Calculated properties

- SrSiSn3 (Fmm2): rev-vdW-DF2 formation enthalpy -0.13 eV per atom
- Sc2NiAl (P4/mmm): PBEsol+DMFT maximum dynamically screened moment of a d shell in the paramagnetic state 0.092 Bohr magnetons, maximum equal-time d-shell moment 1.030 Bohr magnetons, ratio of the quasiparticle effective mass to the band mass 1.129
- Sn$_2$CdI$_6$ (C2/m, monoclinic), +1% uniaxial strain along [100], other dimensions held: r2SCAN+rVV10 (remark: without LO-TO splitting) highest Γ-point phonon frequency 140 cm^-1
- 4H-SnS$_2$: HSEsol calculated bandgap 2.06 eV; vs lab value: band gap = 2.22 eV (4-layer polytype, optical absorption)
- Li$_3$NaH$_4$Se$_4$ (C2, monoclinic): r2SCAN density 2.553 g/cm3, ⟨d$_{NN}$⟩ 1.870 Å, unit cell dimension a 14.12 Å, b-axis length 5.930 Å, c lattice constant 6.018 Å, β (conventional cell) 110.1 deg
- Pd$_4$Se (P-42$_1$c, tetragonal), -3% biaxial strain in the (001) plane: HSE06 min. optical phonon freq. at Γ (imag. as negative) 66.20 cm^-1
- LiPd$_7$ (Fm-3m, cubic): HISS+SOC average volume per atom 14.6 A^3/atom
- ZnAuNiSr (R3m, rhombohedral): SCAN+rVV10 average volume per atom 20.9 A^3/atom
- ScAlN2 (Cmmm): HSE06 calculated bandgap 3.73 eV
- Lu$_4$Ba$_3$O$_9$ (R3, rhombohedral): r2SCAN mean high-frequency relative permittivity 4.011, static refractive index n(0) averaged over directions 2.003, birefringence (n$_e$ − n$_o$) 0.035
- CuMgBa$_2$ (R3m, rhombohedral): HSE06 density of states within about 0.2 eV of the Fermi energy 0.744 states/eV per atom, Fermi-surface average of v$_F$ 4.342 10⁵ m/s
- AlGa3Se4Te2 (Cm): PET-MAD-S 1.6+D3(BJ) (machine-learned potential) (remark: without LO-TO splitting) highest Γ-point phonon frequency 392 cm^-1
- Zn$_3$S$_2$Te (I-4m2, tetragonal), -1.5% uniaxial strain along [001], other dimensions held: LDA calculated lowest direct band-gap energy E$_{dir}$ 1.050 eV
- AgTlSe2 (R-3m): r2SCAN min. optical phonon freq. at Γ (imag. as negative) 38.99 cm^-1
- Zn$_3$HgBeS$_3$Te$_2$ (Cm, monoclinic): HSE06 calculated lowest direct band-gap energy E$_{dir}$ 1.531 eV
- ZnCu$_2$Sc$_2$ (Immm, orthorhombic): r2SCAN bulk resistivity at room temperature 34.8 μΩ-cm
- MoTaSe$_2$Te$_2$ (P3m1, trigonal), -0.8% biaxial strain in the (0001) plane: r2SCAN+rVV10 calculated bandgap 0.00 eV
- Zn$_4$CdO$_5$ (R3m, rhombohedral), +1% biaxial strain in the (0001) plane: r2SCAN+rVV10 average volume per atom 12.6 A^3/atom
- Cd$_2$SePo (I-42d, tetragonal): vdW-DF2 formation enthalpy -0.47 eV per atom
- ZrAg$_2$Cl$_6$ (R-3, rhombohedral): PBEsol orientationally averaged effective hole mass (harmonic average) 2.053 m0
- Sr$_3$BPO$_3$ (P6$_3$/mmc, hexagonal): GW (G0W0@HSE06) calculated bandgap 3.70 eV
- NaLiSO$_4$ (I-4, tetragonal): TM (remark: doubtful) orientationally averaged effective hole mass (harmonic average) 8.975 m0
- SnNi$_2$Zr$_2$ (Cmmm, orthorhombic), -0.75% biaxial strain in the (010) plane: HSE06 min. optical phonon freq. at Γ (imag. as negative) 94.57 cm^-1
- CuP (Cmcm, orthorhombic): PBEsol average volume per atom 14.6 A^3/atom